Simulation summary

* B1 scandium phosphide: hybrid DFT (HSE06) atomic volume 18.7 Å³/atom [experiment: volume 18.74 Å³/atom (diffraction)]
* orthorhombic Au3Ge in #59: rMS-RPBEl atomic volume 17.4 Å³/atom
* tetragonal CBr4 (carbon tetrabromide) in #121: DFT (LDA) atomic volume 25.6 Å³/atom [experiment: CBr4 (C2/c): volume 31.88 Å³/atom (diffraction)]
* Nb4W2Mo3 in P-3m1: DFT (PBEsol) atomic volume 16.3 Å³/atom
* rhombohedral BaNbO6ScSr in #146: LAK atomic volume 14.1 Å³/atom
* cubic FeMnNbSc in #216: MACE-MPA-0 (machine-learned potential) atomic volume 15.0 Å³/atom
* Zr8Pt4Zn3Hg in Immm: DFT (r2SCAN) atomic volume 18.7 Å³/atom
* monoclinic PbS6SnSr4 in #12: DFT (PBEsol) atomic volume 26.2 Å³/atom